compound; symmetry; case; functional; remark; calculated energy band gap [eV]; expt.
Ba2CuZnO4; P4/mmm; -; hybrid DFT (HSE06); -; 0.0; -
Ti2Ba3S6; I4/mmm; -1% (001) biaxial strain; rev-vdW-DF2; -; 0.0; -
BiNaSTe; R3m; -; DFT (PBEsol); -; 1.4; -
rhombohedral MoS2; -; +3% strain applied along the [11-20] axis; HSE06+D3(BJ); -; 1.3; -
BaMg2As2; I4/mmm; on the lattice of BaMg2P2; hybrid DFT (HSE06); -; 1.0; -
SnMnBaSb; Cmcm; -; HISS; -; 0.0; -
InLaTe2; R3m; -; RS-DDH; -; 1.0; -
4H-SnS2; -; sheared by +1.8% between the [0001] and [1-100] axes; B3LYP; -; 2.7; unstrained SnS2 (4-layer polytype, P63mc): band gap 2.22 eV (optical absorption)
Si3GeTe4I4; P1; -; HSE06+D3(BJ); -; 1.4; -
SnMgO3; P2_1/m; -3% (001) biaxial strain; optB88-vdW; -; 1.3; SnMgO3 (phase not stated): optical gap 3.38 eV (film, direct allowed, spray-deposited from 1:1 Mg:Sn solution, annealed at 500 C, Tauc plot)
Al3ScN4; P3m1; -2% (0001) biaxial strain; DD-r²SCANH; -; 4.7; -
Zr4C3N; Cmmm; -; DFT (PBEsol); -; 0.0; -
cubic GeTe; Fm-3m; -; hybrid DFT (HSE06); doubtful; 0.5; GeTe (amorphous): optical gap 0.5 eV (300 K, photon energy where absorption coefficient is 100 cm-1, optical absorption)
TaCu2Al3; P4/mmm; -; M06-SX; -; 0.0; -
6H-SiC; P6_3mc; -1% (10-10) biaxial strain; DFT (r2SCAN); -; 2.3; unstrained SiC (6H, P63mc): band gap 3.05 eV (approximate)
Mg3ZnO4; Cmmm; +1.2% biaxial strain in the (001) plane; GLLB-SC; -; 5.9; -
NaRhTe2; P-3m1; -; hybrid DFT (HSE06); -; 0.7; -
HfSn2S6; P-31m; -; HSE06+D3(BJ); -; 1.4; -
MgCdS2; P-4m2; -; MVS; -; 3.0; -
Al5Cu3; Fmm2; -; HISS; -; 0.0; -
LaAgCdSb2; P3m1; -; DD-r²SCANH; -; 0.7; -
Cr2MnMo3V6; Cmmm; +2.4% strain applied along the [010] axis; DFT (PBEsol); -; 0.0; -
Sc2SiGe; Pm; -; mBEEF; -; 0.0; -
TaYSb; P4/nmm; at the lattice parameters of YHfSb; hybrid DFT (HSE06); -; 0.0; -
FeRhNi4; Amm2; -; WC; -; 0.0; -
Zn3MgSe3Te; Amm2; -3% (001) biaxial strain; hybrid DFT (HSE06); -; 2.1; -
AlGa2ScN4; R-3m; at the lattice parameters of ScIn2AlN4; hybrid DFT (HSE06); -; 2.4; -
AuIrFe2; C2/m; -; hybrid DFT (HSE06); -; 0.0; -
GeZr2C3; P3m1; -; hybrid DFT (HSE06); -; 1.3; -
GaAl4N5; Immm; -3.6% biaxial strain parallel to (001), zero out-of-plane strain; revPBE0+SOC; -; 5.7; -
GaInAs2O8; P-1; at the lattice parameters of InGaSb2O8; TPSSh; -; 0.8; -
Ga5InBAs7; R3m; -3% strain applied along the [0001] axis; DFT (r2SCAN); -; 0.0; -